DFT results

At the PET-OMat-S (machine-learned potential) level, KN3 (R-3m) (remark: without LO-TO splitting) shows an ω_max(Γ) of 2165 cm⁻¹. Measurements on KN3 (I4/mcm) find a highest zone-centre phonon of 2030 cm⁻¹ (powder, IR spectroscopy).

According to HSE, monoclinic Al₄CuIr (C2/m, #12) (remark: without LO-TO splitting) has an ω_max(Γ) of 427 cm⁻¹.

According to r²SCAN, epsilon1-Cu₃Ge (Pmmn, #59) (ε_biax = +1.5% in the (001) plane, all other strains zero) (remark: without LO-TO splitting) has an ω_max(Γ) of 220 cm⁻¹.

At the SevenNet-l3i5+D3(BJ) (machine-learned potential) level, rhombohedral Zn₃Hg₂Se₄Te (R3m, #160) (remark: without LO-TO splitting) shows an ω_max(Γ) of 216 cm⁻¹.

At the GGA-PBEsol level, tetragonal WHgO₄ (I4₁/a, #88) (remark: without LO-TO splitting) shows an ω_max(Γ) of 876 cm⁻¹. When WHgO4 (C2/c) is measured, the highest zone-centre phonon is 924 cm⁻¹ (powder, Raman scattering at ambient pressure).

According to GGA-PBEsol, tetragonal Cu₂ZrCa (P4/mmm, #123) (remark: without LO-TO splitting) has an ω_max(Γ) of 199 cm⁻¹.

At the r²SCAN level, tetragonal ZnCs₂F₄ (I4/mmm, #139) (remark: without LO-TO splitting) shows an ω_max(Γ) of 388 cm⁻¹.

According to GGA-PBEsol, rhombohedral Mg₂Be₂Se₃Te (R3m, #160) (remark: without LO-TO splitting) has an ω_max(Γ) of 544 cm⁻¹.

At the GGA-PBEsol level, tetragonal ZnLi₂F₄ (I4/mmm, #139) (remark: without LO-TO splitting) shows an ω_max(Γ) of 611 cm⁻¹.

At the GGA-PBEsol level, triclinic Si₄S₇O (P1, #1) (cell parameters taken from Ge₄S₇O) (remark: without LO-TO splitting) shows an ω_max(Γ) of 963 cm⁻¹.

According to r²SCAN, cubic PbHf₃ (Pm3̄m, #221) (remark: without LO-TO splitting) has an ω_max(Γ) of 140 cm⁻¹.

At the rev-vdW-DF2 level, triclinic SiAsS (P1̄, #2) (under uniaxial strain of +2.4% in the [100] direction, other dimensions fixed) (remark: without LO-TO splitting) shows an ω_max(Γ) of 517 cm⁻¹.

According to PET-OMAD-S (machine-learned potential), monoclinic Zn₃V₂Nb (C2/m, #12) (cell parameters taken from NbV₂Al₃) (remark: without LO-TO splitting) has an ω_max(Γ) of 243 cm⁻¹.

According to rVV10, trigonal GeBi₄STe₆ (P3̄m1, #164) (remark: without LO-TO splitting) has an ω_max(Γ) of 195 cm⁻¹.

At the r²SCAN level, tetragonal AlGaN₂ (P4̄m2, #115) (P = 10 GPa) (remark: without LO-TO splitting) shows an ω_max(Γ) of 830 cm⁻¹.

According to rVV10, NbTaS3Se (P3m1) (remark: without LO-TO splitting) has an ω_max(Γ) of 364 cm⁻¹.

At the SevenNet-l3i5+D3(BJ) (machine-learned potential) level, Sb2SnSe5 (P1) (-0.8% biaxial strain in the (001) plane) (remark: without LO-TO splitting) shows an ω_max(Γ) of 232 cm⁻¹.

At the r²SCAN level, tetragonal Al₂ZnZr (P4/mmm, #123) (cell parameters taken from ZrAuAl₂) (remark: without LO-TO splitting) shows an ω_max(Γ) of 315 cm⁻¹.

At the GGA-PBEsol level, tetragonal Ti₂ZrN₃ (P4/mmm, #123) (remark: without LO-TO splitting) shows an ω_max(Γ) of 611 cm⁻¹.

At the GGA-PBEsol level, tetragonal BaLi₄N₂ (I4₁/amd, #141) (remark: without LO-TO splitting) shows an ω_max(Γ) of 700 cm⁻¹.

According to r2SCAN+rVV10, rhombohedral Ge₂S₃ (R3̄, #148) (+1% uniaxial deformation along [0001]) (remark: without LO-TO splitting) has an ω_max(Γ) of 315 cm⁻¹.

At the GGA-PBEsol level, monoclinic Mg₃PCl₃ (Pm, #6) (remark: without LO-TO splitting) shows an ω_max(Γ) of 433 cm⁻¹.

At the PET-OMat-S (machine-learned potential) level, tetragonal Ni₂VTiSi₄ (P4/mmm, #123) (remark: without LO-TO splitting) shows an ω_max(Γ) of 383 cm⁻¹.

At the GGA-PBEsol level, chalcopyrite CdSnP2 (I-42d) (+4.5% shear strain between [110] and [001]) (remark: without LO-TO splitting) shows an ω_max(Γ) of 340 cm⁻¹.

According to r²SCAN, beta-cristobalite SiO₂ (I4̄2d, #122) (+3% biaxial strain parallel to (110)) (remark: without LO-TO splitting) has an ω_max(Γ) of 1144 cm⁻¹. In the lab, unstrained SiO2 (P42/mnm) shows a highest zone-centre phonon of 966.2 cm⁻¹ (Raman).

According to r²SCAN, Pt5Au (P4/mmm) (remark: without LO-TO splitting) has an ω_max(Γ) of 185 cm⁻¹.

According to GGA-PBEsol, orthorhombic La₂O₃ (Pbcn, #60) (remark: without LO-TO splitting) has an ω_max(Γ) of 508 cm⁻¹. When La2O3 (P-3m1) is measured, the highest zone-centre phonon is 408 cm⁻¹ (single crystal, Raman spectroscopy).

At the GGA-PBEsol level, orthorhombic AlK₃P₂ (Ibam, #72) (+2.4% biaxial strain parallel to (001)) (remark: without LO-TO splitting) shows an ω_max(Γ) of 367 cm⁻¹.

At the HSE level, Sb2OSeS (P1) (remark: without LO-TO splitting) shows an ω_max(Γ) of 600 cm⁻¹.

At the DFT-LDA level, tetragonal Ba₄SSe₃ (P4/mmm, #123) (remark: without LO-TO splitting) shows an ω_max(Γ) of 198 cm⁻¹.

According to r2SCAN+D3(BJ), GaSCl (P21/m) (remark: without LO-TO splitting) has an ω_max(Γ) of 442 cm⁻¹.

According to HSE, trigonal Ga₃InP₃Sb (P3m1, #156) (remark: without LO-TO splitting) has an ω_max(Γ) of 375 cm⁻¹.